DFT results

Within rVV10, ordered NiTe₀.₂₅S₀.₇₅ [Pm] is found to have a V/N of 18 Å³/atom.
MgSe₅Sn₄ [R3̄m] (under biaxial strain of +1% in the (0001) plane) was studied in HSE06, where its density of states N(E) averaged over approximately E_F ± 0.2 eV equals 0.008 states/eV per atom, its strain energy equals 1.323 meV per atom and its average in-plane stress (tensile positive) equals 0.823 GPa.
Within HSE06, F₆SnSr [R3̄] is found to have a V/N of 14 Å³/atom.
Within r2SCAN, L12 Ni₃Pt is found to have a magnetic moment of 0.7 μB per atom. As measured, Ni3Pt (Pm-3m) has a saturation moment per atom of 0.415 μB (Cu3Au type, 0 K, ordered state).
Al₆HfOs₃Ti₂ [Imm2] was studied in r2SCAN (remark: without LO-TO splitting), where its highest-frequency Γ mode without LO–TO splitting equals 408 cm^-1.
Ca₄F₂O₃ [C2/m] was studied in PBEsol, where its formation energy equals -3.3 eV atom⁻¹.
Within rVV10, WReS3Te [P3m1] (+3.38% shear strain between [0001] and [1-100]) is found to have a density of states N(E) averaged over approximately E_F ± 0.2 eV of 0.396 states/eV per atom, a strain energy of 0.805 meV per atom and a σ_shear of 0.338 GPa.
Within HSE06, PbPt₂Sc [Fm3̄m] is found to have a compression modulus of 133 GPa.
HfTe₂ [P6₃mc] (under 1.5 GPa pressure) was studied in HSE06+D3(BJ), where its V/N equals 28 Å³/atom.
Within PBEsol, AgRh₂Y₃ [P4/mmm] (under biaxial strain of -1.5% in the (001) plane) is found to have a V/N of 20 Å³/atom.
Br₂I₄MgTh [C2/m] was studied in r²SCAN+rVV10, where its harmonic average of the effective mass of holes over crystal directions equals 1.668 m₀.
AlAs₂B [P4̄m2] (uniaxially strained by +1.6% along [001]) was studied in PET-OMat-S (machine-learned potential), where its V/N equals 19 Å³/atom.
BaSeBr [Immm] was studied in PBEsol, where its frequency of the lowest Γ-point optical mode (negative values denote imaginary frequencies) equals 43.36 cm^-1, its orientationally averaged electronic relative permittivity ε_r,∞ equals 4.060 and its polarization-averaged long-wavelength refractive index equals 2.015.
Within GAM, YAlGe [P-6m2] (remark: doubtful: it relaxed to a cell whose proportions differ from the given one's by over 8%) is found to have a formation energy of -0.3 eV atom⁻¹.
ordered Cd₀.₄Hg₀.₆Se [R3m] was studied in r2SCAN, where its V/N equals 29 Å³/atom.
Within r2SCAN, SrCaTe2 [R3m] is found to have a calculated density of 4.488 g/cm3, a mean nearest-neighbour (NN) spacing of 3.242 angstrom, a lattice parameter a of 4.547 angstrom, a lattice constant c of 23.73 angstrom and a minimum pair distance r_min around Ca sites of 3.196 angstrom.
Be4Se3O [P-43m] was studied in PBEsol, where its orientationally averaged electronic relative permittivity ε_r,∞ equals 6.162, its polarization-averaged long-wavelength refractive index equals 2.482 and its birefringence (n_e − n_o) equals 0.000.
Lu₂MgO₆Si [R3̄] was studied in r²SCAN+D3(BJ)-ATM (remark: doubtful), where its harmonic average of the effective mass of holes over crystal directions equals 2.244 m₀.
Within MS1, BaMg₂O₃ [Immm] is found to have a calculated minimum direct band gap of 3.928 eV.
Within r2SCAN, Ba₂CrO₆Sb [Fm3̄m] (under biaxial strain of +0.75% in the (111) plane) is found to have a frequency of the lowest Γ-point optical mode (negative values denote imaginary frequencies) of 128.9 cm^-1.
Within r2SCAN, O₆Si₂Zr [C2/m] (remark: doubtful) is found to have an average electron effective mass of 2.06 m₀.
B₃KS₅ [P1] (uniaxially strained by +2.4% along [010]) was studied in PBEsol, where its calculated band-gap energy equals 2.5 eV.
Ta₂VW₃ [P4/mmm] was studied in PET-MAD-S 1.6 (machine-learned potential), where its V/N equals 16 Å³/atom.
Within GFN1-xTB (tight binding), SnGe7 [I-42m] (remark: without LO-TO splitting) is found to have a highest-frequency Γ mode without LO–TO splitting of 235 cm^-1. In the lab, Ge0.875Sn0.125 (alloy, diamond cubic, biaxially strained, Fd-3m) shows a highest zone-centre phonon of 295 cm⁻¹ (film, 125 K, Raman spectroscopy).